Computed values

Compound	Symmetry	Case	experiment	Theory	Remark	Result
Cu3Hg2Al2	I4/mmm	(001) surface	-	DFT (r2SCAN)	-	work function 4.5 eV
In1 Na1 Te2	I4/mcm	-	-	hybrid DFT (HSE06)	-	theoretical smallest direct band-gap energy Eg,dir 1.53 eV; theoretical electronic band gap Eg with SOC included 1.23 eV
Ga1 Ni20 V6 Zn1	P21/m	(001)-oriented surface	-	RPBE	-	RPBE ΔE_ads(*O) 0.33 eV; RPBE Ead(CO) -1.33 eV; RPBE ΔΔE_ads (O − CO) 1.66 eV
Hf1 Li2 Mg1 N4 Zr1	P3m1	-	-	hybrid DFT (HSE06)	-	theoretical band gap Eg 1.1 eV
C3 Ga1 N1 Si3	Pmm2	-	-	G₀W₀@r²SCAN (with r²SCAN's spin-orbit coupling added)	-	theoretical G0W0+SOC direct band gap 2.79 eV; lowest direct bandgap relative to the fundamental bandgap (one-shot GW with spin-orbit interaction) 0.15 eV
F4 Ge1 H12 S12 Zn7	C2	-	-	DFT (r2SCAN)	-	enthalpy of formation -0.8 eV/atom
Ir3 Ni2 Pt3	P4/mmm	-	-	DFT (r2SCAN)	-	compression modulus 282 GPa
Ca6GeO8	Fm-3m	-	-	hybrid DFT (HSE06)	-	net spin moment 0.0 μB/atom
chalcopyrite AgGaSe2	I-42d	-	-	r²SCAN+rVV10	-	elongation of the Wulff shape 1.15; flatness of the equilibrium crystal habit 1; Wulff area ratio A_{hkl}/A_total for the dominant form 38 %; weighted surface energy γ̄ (Wulff shape) 0.49 J m-2; formation energy ΔEf for a 5 nm crystallite -0.418 eV/atom; Wulff shape sphericity Ψ 0.93
Be7 C2 N2	Fd-3m	-	-	hybrid DFT (HSE06)	-	theoretical smallest direct band-gap energy Eg,dir 2.30 eV
ZnAl	R-3m	-	-	DFT (r2SCAN)	-	G-modulus 34 GPa; Young's modulus E 90 GPa
Y2C electride	-	-	-	r²SCAN+D4	-	G-modulus 33 GPa; Young's modulus E 85 GPa
In1 La1 Li2 Se4	I-42m	-	-	DD-RSH-CAM with spin-orbit coupling	-	offset of the lowest direct gap above the band gap calculated with DD-RSH-CAM 0.46 eV
Mo1 Pd2	P2/m	(001)-oriented surface	-	RPBE	-	RPBE ΔE_ads(*H) -0.26 eV; RPBE Ead(OH) 1.01 eV; RPBE ΔΔE_ads (H − OH) -1.27 eV
O5 Ti1 Tl2	Pnma	-	-	hybrid DFT (HSE06)	-	net spin moment 0.0 μB/atom
Ag1 I12 K5 Pb3	P1	-	-	HSEsol	-	enthalpy of formation -1.1 eV/atom
CdGa2Se4	R3	-	CdGa2Se4 (I-4): bulk modulus = 41.5 GPa (experimental value quoted from Grzechnik et al.)	r²SCAN+rVV10	-	compression modulus 36 GPa
CdTe3	P-3m1	(10-11) surface	-	r²SCAN+rVV10	perhaps lowered by a distortion	surface energy 0.1 J m-2
Ca1 In2 O4	Fd-3m	-	Ca1 In2 O4 (orthorhombic, Pnma): band gap = 3.88 eV (powder, diffuse reflectance)	hybrid DFT (HSE06)	-	theoretical band gap Eg 3.6 eV
Mg3TeSe2	P-3m1	elements: metals	-	DFT (r2SCAN)	another defect is cheaper	lowest antisite pair formation energy 6.42 eV
B36 Tm1 V17	P6/mmm	-	-	DFT (PBEsol)	-	G-modulus 253 GPa; Young's modulus E 589 GPa
O2 Ti1	Cmce	(001)-oriented surface	O2 Ti1 (P42/mnm): ionisation energy = 7.36 eV (single crystal, (001) face, photoelectron spectroscopy); O2 Ti1 (phase not stated): electron affinity = 3.9 eV	HSE06, as a correction to r²SCAN	-	HSE06-calculated ionization energy (IE) 7.97 eV; electron affinity χ calculated with HSE06 4.41 eV
Pd1 Te4	Pmna	-	-	r²SCAN+rVV10	-	theoretical density 7.29 g/cm^3; decomposition energy ΔEd (compound minus competing phases) 69 meV per atom; cohesive energy (E_coh) 3.03 eV/atom; DOS at the Fermi level 0.38 per eV per atom
Be2 Ga1 N4 P1	Pmn21	-	-	evGW0 from r²SCAN	-	smallest direct gap from eigenvalue self-consistent GW0 7.22 eV
Be1 Ni4 Ta1	R3m	-	-	DFT (r2SCAN)	-	compression modulus 232 GPa
Fe1 Ge2 Mn3	Ibam	-	-	DFT (r2SCAN)	-	net spin moment 0.0 μB/atom
Hg1 S2 Se2 Y2	P-3m1	-	-	r²SCAN+rVV10	-	theoretical density 4.97 g/cm^3; decomposition energy ΔEd (compound minus competing phases) 120 meV per atom; cohesive energy (E_coh) 4.63 eV/atom
O12 Y4 Zr3	P-1	(111)-oriented surface	-	DFT (r2SCAN)	-	ionization energy 6.3 eV
Cs12 Ge1 Se12 Zn5	P1	(010)-oriented surface, another cut	-	r²SCAN+rVV10	-	surface energy 0.2 J m-2
Ba1 Cd1 Te2	I4/mcm	-	-	G₀W₀@r²SCAN (with r²SCAN's spin-orbit coupling added)	-	theoretical G0W0+SOC direct band gap 2.05 eV; lowest direct bandgap relative to the fundamental bandgap (one-shot GW with spin-orbit interaction) 0.17 eV
Li6MgZnP	P3m1	-	-	DFT (r2SCAN)	-	theoretical density 1.93 g/cm^3; decomposition energy ΔEd (compound minus competing phases) 71 meV per atom; cohesive energy (E_coh) 2.12 eV/atom; DOS at the Fermi level 0.20 per eV per atom
Nb1 Pd2 Pt1	Pmmn	-	-	DFT (r2SCAN)	-	G-modulus 76 GPa; Young's modulus E 206 GPa